Computed values

## ordered Cd₀.₂₅Zn₀.₇₅S₀.₇₅Se₀.₂₅ (Pm, #6), substitutional As impurity at the Se site (As_Se), (001) biaxial strain ε∥ = +1% (ordered-cell indexing), 1 of 4 sublattice sites
PBEsol results
calculated widest gap near the Fermi level: 1.244 eV
calculated gap between filled and empty levels: 0.000 eV

## β-Y2Si2O7 (C2/m)
PBE0 results
calculated widest gap near the Fermi level: 7.395 eV
calculated gap between filled and empty levels: 7.395 eV

## ordered W₀.₅Mo₀.₅S₀.₅Se₁.₅ (P3m1, #156), substitutional Sb impurity at the Se site (Sb_Se) (site 2 of 3), 1 out of 12
GFN1-xTB (tight binding) results
calculated widest gap near the Fermi level: 0.534 eV
calculated gap between filled and empty levels: 0.000 eV

## ordered Sn₀.₅Ge₁.₅SiN₄ (Pm, #6), neutral N monovacancy (V_N) (site 8 of 8), 28-atom supercell
HSE06 results
remark: doubtful
calculated widest gap near the Fermi level: 1.721 eV
net spin moment of the cell: 0.033 μB
largest spin moment on one atom: 0.003 μB

## ordered W₀.₂₅Mo₀.₇₅S₂ (Pmm2, #25), neutral W on the Mo site (W_Mo) (site 1 of 3), 24-atom supercell
rev-vdW-DF2 results
calculated widest gap near the Fermi level: 0.862 eV
calculated gap between filled and empty levels: 0.862 eV

## ordered In₀.₅Ga₀.₅N (P4̄m2, #115), (001) biaxial strain ε∥ = -0.5%, ordered-cell indexing
HSE06 results
calculated widest gap near the Fermi level: 1.406 eV
calculated gap between filled and empty levels: 1.406 eV
measured: In0.5Ga0.5N (alloy, wurtzite, P63mc): band gap = 1.75 eV (film, 295 K, optical absorption)

## Li2ZnSnO4 (C2/m)
PBE results
calculated widest gap near the Fermi level: 2.142 eV
calculated gap between filled and empty levels: 2.142 eV

## ScInAl2O6 (R3), neutral Sc vacancy, 40-atom cell
PBEsol results
calculated widest gap near the Fermi level: 2.868 eV
calculated gap between filled and empty levels: 0.000 eV